Computed values

NiAu2Zn intermetallic [I-4m2] | r2SCAN | N(E) within ~0.2 eV of E_F: 0.354 states/eV per atom | Fermi-surface average of v_F: 7.525 10⁵ m/s | isotropically averaged Drude plasma energy: 6.139 eV | ω_p (basal plane): 5.323 eV | ω_p ∥ c: 7.509 eV | orientation-averaged ρλ product: 10.69 10⁻¹⁶ Ω m²
BaMgF4 (barium magnesium fluoride) [Cmcm] | RS-DDH | theoretical direct band gap: 12.02 eV; vs measured: BaMgF4 (Cmc21): optical gap = 9.5 eV (absorption onset from transmission and excitation spectra)
Y6InBiO2 (yttrium indium bismuth oxide) [Fm-3m] | r2SCAN | unit-cell edge length a: 9.573 Å | calculated density: 6.733 g/cm³ | mean nearest-neighbor separation: 2.591 Å | average distance d_avg from O to the 6 nearest atoms: 2.393 Å
CdRh2Zn intermetallic [Fm-3m] | PET-OMAD-S (machine-learned potential) (remark: without LO-TO splitting) | maximum zone-center phonon frequency (no LO-TO splitting): 217 1/cm
Cu2ZnIn2S5 (copper zinc indium sulfide) [Cm] | r2SCAN | unit-cell edge length a: 20.26 Å | lattice parameter b: 3.911 Å | length of lattice vector c: 5.476 Å | calculated density: 4.630 g/cm³ | mean nearest-neighbor separation: 2.336 Å | interaxial angle β in the conventional cell: 105.7 °
Cs3TlF4 [R3m], +2% biaxial strain in the (0001) plane | PBEsol+D3(BJ) | cell volume per atom: 24.9 Å3/atom
BaAlGaO4 (barium aluminum gallium oxide) [P1] | r2SCAN | static dielectric constant ε_0: 11.2
LiZnN (lithium zinc nitride) [R3m] | r2SCAN | ΔH_f: -0.21 eV per atom; vs measured: LiZnN (F-43m): formation enthalpy = -137 kJ/mol (powder, high-temperature oxide melt drop solution calorimetry)
Ag5H4F [R-3m] | HSE06 (remark: doubtful: it includes the strain energy of another functional's geometry) | ΔH_f: 0.01 eV per atom
Ba2LaTaO6 [R-3] | HSE06 | theoretical direct band gap: 5.298 eV
MgZr2Au intermetallic [P4mm] | PBEsol (remark: without LO-TO splitting) | maximum zone-center phonon frequency (no LO-TO splitting): 238 1/cm
PbO2 (lead oxide) [I4_1/amd] | r2SCAN | cell volume per atom: 16.1 Å3/atom; vs measured: PbO2 (P42/mnm): volume = 13.88 Å³/atom (diffraction)
SrHfF6 (strontium hafnium fluoride) [R-3m] | r2SCAN | calculated density: 5.607 g/cm³ | mean nearest-neighbor separation: 2.077 Å | unit-cell edge length a: 7.274 Å | length of lattice vector c: 7.371 Å | shortest Hf–X distance (X any atom): 1.997 Å
La2BiO2 [I4/mmm], -1.6% biaxial strain in the (001) plane | SevenNet-l3i5 (machine-learned potential) (remark: without LO-TO splitting) | maximum zone-center phonon frequency (no LO-TO splitting): 422 1/cm
Ti4Ru3Ag intermetallic [Pmmm] | r2SCAN | intrinsic resistivity at 300 K: 25.8 μΩ·cm
NbMoRu [P4/nmm] | HSE06 (remark: without LO-TO splitting) | maximum zone-center phonon frequency (no LO-TO splitting): 304 1/cm
LaHgSbO [P4/nmm] | PBEsol (remark: without LO-TO splitting) | maximum zone-center phonon frequency (no LO-TO splitting): 342 1/cm
MgBe4S2Se3 [Imm2] | r2SCAN (remark: without LO-TO splitting) | maximum zone-center phonon frequency (no LO-TO splitting): 604 1/cm
AlGaN2 (aluminum gallium nitride) [Pmc2_1] | PBEsol | theoretical E_gap: 2.96 eV
Ba2TlVO6 (barium thallium vanadium oxide) [I4/m] | LDA | theoretical direct band gap: 1.415 eV
CaYCuAg intermetallic [F-43m], in the unit cell of CaYAuAg | r2SCAN | mean nearest-neighbor separation: 3.119 Å | average Cu-site bond length (8 nearest neighbors): 3.119 Å
Mo2RuAl9 intermetallic [P312] | PET-MAD-S 1.6 (machine-learned potential) | cell volume per atom: 14.9 Å3/atom
Nb3V3Ir2 intermetallic [R32] | r2SCAN | ΔH_f: -0.48 eV per atom
YZr2 intermetallic [R-3m] | HSE06 | ΔH_f: 0.12 eV per atom